DFT results

Crystal, Space group, Case, Functional, Remark, Result, lab value
(1 1 0) CsCl-type LaHg surface, #221, 11.1 Å film, PBE, -, surface energy σ 0.67 J/m², -
(11-20) La2SbBi surface, #166, 4.6 Å film, PBE, doubtful: it includes the strain energy of another functional's geometry, surface energy σ 0.76 J/m², -
HfZrO4, #88, "neutral hafnium vacancy, 24-atom cell, from the pure elements", LDA, doubtful: it includes the strain energy of another functional's geometry, defect formation enthalpy ΔH_f 17.81 eV, -
LuScO2Br2, #99, "2D sheet, 2 layers", PBE+D3(BJ), -, cleaving energy 0.34 J/m², -
Ga3PAs2, P3m1, "Ge substituting for P (site 1 of 2), 1 in 6", PBE, doubtful, net spin magnetic moment per cell 0.100 Bohr magnetons; largest atomic spin magnetic moment 0.005 Bohr magnetons, -
(0 1 0) Ta2WMo2 surface, #69, 9.1 Å film, r2SCAN, -, ⟨d_NN⟩ 2.722 Å; extent of the slab's atomic coordinates along the surface normal 6.970 Å; smallest interatomic separation 2.685 Å, -
rutile SnO2, P42/mnm, "(100) surface, 4.8 Å film", r2SCAN, doubtful: it includes the strain energy of another functional's geometry, surface energy σ 1.46 J/m², -
(0 0 1) rock-salt PbSe surface, -, 9.3 Å film, PBE, -, surface energy σ 0.22 J/m², -
YCd4SbS4, #123, -, MACE-MPA-0 (machine-learned potential), -, bulk modulus 45 GPa, -
ZrPtSe2Te2, #6, "2D sheet, 2 layers", r2SCAN+rVV10, doubtful, conduction band minimum below the vacuum level 5.03 eV, -
NiCuAl2, P4/mmm, "(110) surface, 8.3 Å film", LDA, doubtful: it includes the strain energy of another functional's geometry, surface energy σ 1.67 J/m², -
VSnSe4, C2/m, "sheet, 2 layers", LDA, -, magnetization M 0.00 Bohr magnetons per atom, -
(1 1 0) bcc V surface, -, 12.7 Å film, PBE, -, electron work function 4.75 eV, V (Im-3m): work function 4.3 eV
(0 1 0) SrCaZn4P4 surface, #12, 8.0 Å film, PBEsol, -, surface energy σ 0.81 J/m², -
Sc2VN3, #164, -, LDA, -, DOS within ~0.4 eV of E_F 0.302 states/eV per atom, -
Li4AlTaO6, #38, -, PBEsol, -, unit cell dimension a 3.965 Å; lattice parameter b 10.33 Å; unit-cell edge length c 6.177 Å, -
chalcopyrite AgGaS2, I-42d, "(110) surface, 4.0 Å film", LDA, -, IP 6.49 eV, -
(11-20) TaNbN2 surface, #187, 5.9 Å film, PBEsol, -, DOS within ~0.2 eV of E_F 0.621 states/eV per atom, -
(0 0 1) β-Ag2Te surface, -, 15.5 Å film, PBE, -, electron work function 4.24 eV, -
Ga3Al3N5P, P3m1, -, r2SCAN, -, unit cell dimension a 3.248 Å; unit-cell edge length c 16.07 Å, -
Ba2Mg4Pb3Sb, P-4m2, -, vdW-DF-C09, doubtful: it includes the strain energy of another functional's geometry, mixing enthalpy with respect to P4/nmm BaMg2Pb2 and P4/nmm BaMg2Sb2 3.146 meV/atom, -
monoclinic Ga2O3, -, -, r2SCAN, doubtful: it includes the strain energy of another functional's geometry, E_f -2.04 eV per atom, "formation enthalpy -260.3 kcal/mol (β, 298 K)"
HfNbW4Zr2Si8, #6, -, r2SCAN+SOC, doubtful: it includes the strain energy of another functional's geometry, E_f -0.34 eV per atom, -
TiMoTe4, #187, "tellurium-site arsenic (next to 3 Ti), 1 in 16", rev-vdW-DF2, -, DOS within ~0.4 eV of E_F 0.420 states/eV per atom, -
alpha-Ge3N4, -, "germanium-site silicon (site 2 of 2), 1 in 12", PBEsol, -, ΔE_sub -2.37 eV, -
(11-20) In2GaAs2Sb surface, #156, 6.5 Å film, r2SCAN+D4, -, IP 5.01 eV, -
Ta3W3C5, #8, -, PET-OMAD-S (machine-learned potential), -, E_f -0.32 eV per atom, -
(1 1 0) chalcopyrite CuAlS2 surface, #122, 3.7 Å film, PBE, -, IP 5.89 eV, -
(10-10) Pb4S3Se surface, #166, 3.6 Å film, LDA, -, calculated lowest direct band-gap energy E_dir 0.713 eV, -
Sb4Se3Te3, #8, "2D sheet, 2 layers", LDA, doubtful, IP 4.93 eV, -
(10-11) rhombohedral Bi surface, -, 11.1 Å film, SevenNet-0 (machine-learned potential), -, surface energy σ 0.18 J/m², Bi (phase not stated): mean surface energy 0.501 J/m² (509 to 518 K)
ZrCoBi, F-43m, "Sn substituting for Bi, 1 in 8", PBEsol, -, calculated largest spacing between adjacent energy levels near the Fermi level 0.956 eV; calculated gap between the highest occupied and lowest unoccupied levels 0.000 eV, -